Computed values

* CdSb₂TiS₆ (space group No. 146): DFT (PBEsol) volume 22.1 A^3/atom
* SnHfS₄ (space group No. 115): DFT (PBEsol) volume 20.8 A^3/atom
* Ge₂SeTe, ultrathin sheet: MS2 theoretical min. direct gap 0.741 eV
* hexagonal close-packed Os: DFT-LDA volume 13.8 A^3/atom; vs experiment: volume 13.99 Å³/atom (diffraction)
* NbBaO₂S (space group No. 123): LAK volume 17.9 A^3/atom
* GeTe₂ (space group No. 137): PBE+D3(BJ) formation enthalpy 0.04 eV atom⁻¹
* PdFe (space group No. 166): vdW-DF-C09 theoretical energy gap 0.00 eV
* CuAl (space group No. 221): DFT (PBEsol) mass per unit volume 5.808 g/cc, ⟨d_NN⟩ 2.562 Å, a-axis lattice constant 2.958 Å, mean Al-site bond distance (CN = 8) 2.562 Å; vs experiment: CuAl (body-centered orthorhombic): density 5.13 g/cm³
* CdRb₂F₂Cl₂ (space group No. 123): r²SCAN+D3(BJ) mass per unit volume 3.530 g/cc, ⟨d_NN⟩ 2.568 Å, a-axis lattice constant 4.557 Å, c-axis length 8.886 Å, mean Rb-site bond distance (CN = 8) 3.143 Å
* BiSbSTe2 (space group R3m): DFT-LDA (remark: doubtful: the gap is so narrow that the bands may be inverted) electron effective mass m* 0.18 mₑ
* MgSnAs2 (space group R3m), +1.5% uniaxial strain along [11-20]: PET-MAD-S 1.6 (machine-learned potential) strain-induced change in total energy 1.121 meV/atom, uniaxial stress (tension positive) 0.844 GPa
* wurtzite CdS: HSE06@PBE theoretical energy gap 2.11 eV; vs experiment: band gap 2.4 eV (bulk)
* Mo6SnS8 (space group R-3), +0.8% biaxial strain in the (10-10) plane: DFT (PBEsol) volume 18.1 A^3/atom; vs experiment: unstrained Mo6SnS8 (R-3): volume 18.39 Å³/atom (diffraction)
* alpha-PbO2-type SnO₂: HSE06 hybrid DFT theoretical min. direct gap 3.019 eV; vs experiment: SnO2 (Pbcn): band gap 3.74 eV (film, optical transmission)
* GaNiPdCu (space group No. 216), at 10 GPa: LAK average DOS within approximately ±0.2 eV of the Fermi level 0.498 states/eV per atom, ⟨v_F⟩ 5.854 10⁵ m/s
* SnGe₂S₃ (space group No. 8): optB86b-vdW (remark: doubtful: the gap is so narrow that the bands may be inverted) electron effective mass m* 0.29 mₑ
* Ga₂CoFe₃V₂ (space group No. 160): MACE-MPA-0 (machine-learned potential) C44 80.16 GPa, Voigt-Reuss-Hill Poisson ratio ν_VRH 0.296, longitudinal acoustic velocity (polycrystalline average) 6.261 km/s, shear sound speed (polycrystalline) 3.372 km/s, Debye temperature from elastic wave velocities 491.0 K
* NaCl, +1.5% uniaxial strain along [111]: DFT (PBEsol) a-axis lattice constant 5.606 Å, mass per unit volume 2.204 g/cc, ⟨d_NN⟩ 2.803 Å, shortest Cl nearest-neighbour distance 2.803 Å, maximum distance from Cl to its first-shell neighbors 2.803 Å, ⟨ε_⊥⟩ -0.445 %; vs experiment: unstrained NaCl (Fm-3m): a = 5.63 Å (X-ray diffraction); unstrained NaCl (halite, Fm-3m): density 2.17 g/cm³ (from specific gravity)
* Ge3HfO8 (space group Immm), -1.5% uniaxial strain along [010]: DFT (PBE) volume 10.6 A^3/atom
* Li4ZnCd3As4 (space group P-43m), at 6 GPa: HSE06 hybrid DFT theoretical min. direct gap 1.216 eV
* MoReS3Se (space group P3m1), -1.5% uniaxial strain along [1-100]: rev-vdW-DF2 average DOS within approximately ±0.2 eV of the Fermi level 0.382 states/eV per atom
* cementite-type Ni₃C, +2.4% uniaxial strain along [001]: r2SCAN meta-GGA volume 9.2 A^3/atom
* PbMg₂ (space group No. 164): PET-MAD-S 1.6 (machine-learned potential) (remark: without LO-TO splitting) top zone-centre optical mode 249 cm^-1
* Cu₁₁Ag₃Ni₂ (space group No. 156): EAM (force field) K_0 118 GPa
* ReWO₆ (space group No. 123): DFT (PBEsol) (remark: doubtful) formation enthalpy -1.92 eV atom⁻¹
* TiSiC₂ (space group No. 115): DFT (PBE) C13 127.9 GPa, C33 292.4 GPa, C44 53.61 GPa, Voigt-Reuss-Hill Poisson ratio ν_VRH 0.346, longitudinal acoustic velocity (polycrystalline average) 8.661 km/s, shear sound speed (polycrystalline) 4.207 km/s
* Zn2Ge (space group Fm-3m): PET-OMat-S (machine-learned potential) (remark: without LO-TO splitting) top zone-centre optical mode 134 cm^-1
* NiLa₂O₄ (space group No. 69), +1.2% biaxial strain in the (110) plane: DFT (PBEsol) magnetic moment per atom 0.00 μB/atom
* Nb4VC2N3 (space group Cm), -3% biaxial strain in the (001) plane: PET-OMat-S (machine-learned potential) volume 10.4 A^3/atom
* CuNi₃ (space group No. 166): DFT (PBE) volume 11.1 A^3/atom
* Cd₅SeTe₄ (space group No. 160), +1.6% biaxial strain in the (0001) plane: DFT (PBEsol) lattice strain Δd/d_0 of the (0001) planes -1.336 %
* Ga₂FeNiSm (space group No. 119), on the lattice of SmNiFeSn2: DFT (PBEsol) ⟨d_NN⟩ 2.648 Å, mean Ga-site bond distance (CN = 4) 2.450 Å